Computed values

## Ra2CeUO6 (Fm-3m, No. 225)
HSE06 results
computed band gap: 2.67 eV

## Mg4Zr3 (I4/mmm, No. 139)
r²SCAN results
perceptual lightness L*: 81
a*: 2
CIELAB b* (+ yellow, − blue): 2
CIE 1976 a,b chroma: 3

## ZrNiZn2 (Cmcm, No. 63)
r²SCAN results
elastic stiffness C44: 65.9 GPa
elastic stiffness C55: 99.7 GPa
elastic stiffness C66: 27.7 GPa

## KLiBr2 (Cmcm)
r²SCAN+rVV10 results
modulus of the lithium nuclear quadrupole coupling e²Qq/h: 0.037 MHz
highest nuclear quadrupole resonance frequency of lithium: 0.021 MHz

## NaAuS2 (P21/c)
r²SCAN results
number of electrons in occupied 5d states per Au atom: 9.1
occupied Au 5d band centre relative to the VBM: -4.12 eV
number of electrons in occupied 3p states per S atom: 4.8
occupied S 3p band centre relative to the VBM: -2.15 eV

## Ca2AlRhO6 (P2_1/c, No. 14)
r²SCAN results
electronic density of states at the Fermi level N(E_F): 0.33 per eV per atom

## Mg5Zr3 (Cmmm)
r²SCAN results
mean net atomic charge of Mg from Bader analysis: 1.04 e
mean net atomic charge of Zr from Bader analysis: -1.73 e

## Sc4HfAl3 (P4/mmm, No. 123)
r²SCAN results
bulk resistivity times mean free path along the axis where the product is largest: 53.7 ×10⁻¹⁶ Ω m²

## NpSiH (Cmcm, No. 63), 237Np Mössbauer spectrum
r²SCAN results
neptunium isomer shift referenced to NpAl2: 14 mm/s

## ScCrAsO6 (P4_2nm, No. 102)
r²SCAN+U results
closest As–O contact distance: 1.83 angstrom
closest Cr–O contact distance: 1.92 angstrom
closest Sc–O contact distance: 2.04 angstrom

## Na3SnSi3O9F (C2/m)
r²SCAN results
mean atomic volume: 13.2 A^3/atom
measured: volume = 13.11 Å³/atom (273 K, diffraction)

## CsScCl3 (P6_3/mmc, No. 194)
r²SCAN+rVV10 results
bulk resistivity times mean free path along the axis where the product is largest: 134 ×10⁻¹⁶ Ω m²
current spin polarisation P: 23 %

## CBr3F (Pnma)
r²SCAN with spin–orbit coupling results
valence-band spin splitting: 0.00 meV
valence-band spin-splitting strength α_v: 0.00 eV Å
spin splitting Δ_CB: 0.00 meV
CB spin-splitting coefficient α: 0.00 eV Å

## VNiIrGa (I-4m2)
r²SCAN results
absorptive part ε_2 of the interband dielectric function averaged from 800 to 2500 nm: 37

## chalcanthite (CuSO4·5H2O)
r²SCAN+U+rVV10 results
number of electrons in occupied 2p states per O atom: 5.0
occupied O 2p band centre relative to the VBM: -3.62 eV

## C8H16BaN4O9S2 (P-1, No. 2)
r²SCAN+rVV10 results
Ba-site V_zz: -4.28 ×10²¹ V/m²
η of the EFG at Ba: 0.75
modulus of the barium nuclear quadrupole coupling e²Qq/h: 24.4 MHz
highest nuclear quadrupole resonance frequency of barium: 13.3 MHz

## InMoO4 (P2_1/c, No. 14)
r²SCAN+U results
elastic stiffness C44: 82.5 GPa
elastic stiffness C55: 50.9 GPa
elastic stiffness C66: 74.6 GPa
elastic stiffness C15: -0.5 GPa
elastic stiffness C25: 19.0 GPa
elastic stiffness C35: -14.4 GPa

## Gd2RhAl3 (P6_3/mmc, No. 194)
r²SCAN results
computed band gap: 0.00 eV

## La8NiAu2 (C2/m, No. 12)
r²SCAN results
bulk resistivity times mean free path along the axis where the product is largest: 30.4 ×10⁻¹⁶ Ω m²

## HfTaCAs (P63mc)
r²SCAN results
shear modulus: 139 GPa
Young modulus: 340 GPa
Poisson's ratio ν: 0.23
calculated density: 12.5 g/cm3
bulk modulus: 207 GPa
universal elastic anisotropy index: 0.25

## Li4Ba2GeSi (Pmm2, No. 25)
r²SCAN results
number of electrons in occupied 3p states per Si atom: 4.3
occupied Si 3p band center relative to the Fermi level: -1.33 eV

## La5NiPb3 (P6_3/mcm, No. 193)
r²SCAN results
number of electrons in occupied 5d states per La atom: 2.0
occupied La 5d band center relative to the Fermi level: -1.69 eV
number of electrons in occupied 4f states per La atom: 0.1
occupied La 4f band center relative to the Fermi level: -1.27 eV
number of electrons in occupied 3d states per Ni atom: 8.9
occupied Ni 3d band center relative to the Fermi level: -2.00 eV

## C6H10Cl2Cu2N2O2 (C2/c)
r²SCAN+rVV10 results
N-site V_zz: -7.05 ×10²¹ V/m²
η of the EFG at N: 0.25
modulus of the nitrogen nuclear quadrupole coupling e²Qq/h: 3.48 MHz
highest nuclear quadrupole resonance frequency of nitrogen: 2.83 MHz
Cu-site V_zz: -5.33 ×10²¹ V/m²
η of the EFG at Cu: 0.39

## Sr4Cu3Zn (Pmm2, No. 25)
r²SCAN results
450 nm reflectance: 52 %
550 nm reflectance: 67 %
633 nm reflectance: 67 %
650 nm reflectance: 66 %